AgBC4PN3 (R3m, #160) (-2.4% uniaxial deformation along [11-20]) was studied in r2SCAN+D3(BJ), where its calculated direct band gap equals 4.181 eV.
Within r2SCAN meta-GGA, Y2Ga2Se (R-3m) is found to have an E_form of -1.35 eV per atom.
Mg2Cd2SeTe3 (Amm2, #38) was studied in HSE06 hybrid DFT, where its calculated bandgap equals 2.04 eV.
Within SevenNet-0 (machine-learned potential), SrLuAgSSe2 (Cmcm, #63) is found to have a bulk modulus of 52 GPa.
Within GGA-PBEsol, Fe3NiSi4 (R3, #146) is found to have an E_form of -0.64 eV per atom.
RbSnBi (P6_3mc, #186) was studied in SevenNet-0 (machine-learned potential), where its Voigt–Reuss–Hill shear modulus equals 6.21 GPa, its E_VRH equals 15.72 GPa, its c11 equals 21.43 GPa, its c12 equals 8.03 GPa, its c13 equals 6.11 GPa and its c33 equals 17.97 GPa.
Ni3Sb (P6_3/mmc, #194) (at 20 gigapascals) was studied in MS1, where its cell volume per atom equals 11.4 Å3/atom. When Ni3Sb (Pmmn) at ambient pressure is measured, the volume is 13.02 Å³/atom (diffraction).
Within r2SCANh, W2Mo2SeTe7 (P3m1, #156) (+1% uniaxial deformation along [1-100]) is found to have a calculated bandgap of 0.83 eV.
NaCuSe (P6_3/mmc, #194) was studied in PBE0-1/3, where its calculated direct band gap equals 2.449 eV.
Within DFT-LDA, YCo2Sb2 (I4/mmm, #139) is found to have a bulk modulus of 122 GPa.
Within GGA-PBEsol, RbBaP (F-43m, #216) (in the KBaP lattice) is found to have a calculated direct band gap of 1.109 eV.
Within mBEEF, NbVI6 (P-31m, #162) (+1.5% uniaxial deformation along [11-20]) is found to have a magnetic moment per atom of 0.25 μB/atom.